Calculated properties

## Nb3W5 (space group I-4m2)
PET-OMAD-S (machine-learned potential) results
lowest zone-center optical phonon frequency (negative if imaginary): 120.5 1/cm

## SbSeCl (space group No. 12), (100)-plane biaxial strain: +1%
HSE06+D3 results
lowest zone-center optical phonon frequency (negative if imaginary): -53.21 1/cm

## ordered Al0.5Ga0.5OCl (space group No. 25), in the unit cell of AlInO2Cl2
HSE06+D3 results
lowest zone-center optical phonon frequency (negative if imaginary): 99.93 1/cm

## Hg7S2Se2Te3 (space group No. 160)
PET-OMat-S+D3(BJ) (machine-learned potential) results
lowest zone-center optical phonon frequency (negative if imaginary): 11.49 1/cm

## Al6N3PAs2 (space group No. 157)
DFT (r2SCAN) results
lowest zone-center optical phonon frequency (negative if imaginary): 131.8 1/cm

## barium gallium niobium oxide (Ba2GaNbO6) (space group No. 225)
DFT-PBEsol results
lowest zone-center optical phonon frequency (negative if imaginary): 125.6 1/cm
average high-frequency dielectric constant: 5.112
average κ_L at 300 K: 7.122 W/m·K
orientation-averaged phonon thermal conductivity at 300 K for isotopically pure material: 7.158 W/m·K
n_avg (long-wavelength limit, mean over directions): 2.261
signed birefringence (n_ε − n_ω): 0.000

## cadmium lead zinc selenide (Cd2Pb2ZnSe5) (space group No. 160), in the unit cell of Cd2Hg2ZnSe5
DFT-PBEsol results
lowest zone-center optical phonon frequency (negative if imaginary): -39.76 1/cm

## lead selenide (PbSe2) (space group No. 136)
vdW-DF3-opt2 results
lowest zone-center optical phonon frequency (negative if imaginary): -69.43 1/cm

## LiLuNiSn intermetallic (space group No. 216), (001)-plane biaxial strain: +1%
DFT (r2SCAN) results
lowest zone-center optical phonon frequency (negative if imaginary): 141.7 1/cm

## In6GaN2As5 (space group No. 160)
PET-OMat-S (machine-learned potential) results
lowest zone-center optical phonon frequency (negative if imaginary): 25.03 1/cm

## ScPtCoIn intermetallic (space group No. 216)
GAM results
lowest zone-center optical phonon frequency (negative if imaginary): 139.5 1/cm

## VPd2Ag intermetallic (space group No. 123)
PET-OMat-S (machine-learned potential) results
lowest zone-center optical phonon frequency (negative if imaginary): 90.87 1/cm

## Rb4H2O2BrCl (space group No. 6)
SevenNet-l3i5 (machine-learned potential) results
lowest zone-center optical phonon frequency (negative if imaginary): 34.42 1/cm

## C (space group No. 227), +2.4% strain applied along the [111] axis
r²SCAN+D4 results
lowest zone-center optical phonon frequency (negative if imaginary): 1256 1/cm
average high-frequency dielectric constant: 5.826
n_avg (long-wavelength limit, mean over directions): 2.414
signed birefringence (n_ε − n_ω): 0.072
observed: unstrained C (Fd-3m): electronic permittivity 5.7; unstrained C (diamond, Fd-3m): refractive index 2.42 (average index); unstrained C (graphite, P63/mmc): size of the birefringence 0.5 (single crystal)

## In2Ga2N3Sb (space group Amm2)
PET-MAD-S 1.6 (machine-learned potential) results
lowest zone-center optical phonon frequency (negative if imaginary): 58.24 1/cm

## copper nickel boride (CuNi5B6) (space group No. 8)
DFT (r2SCAN) results
lowest zone-center optical phonon frequency (negative if imaginary): 157.1 1/cm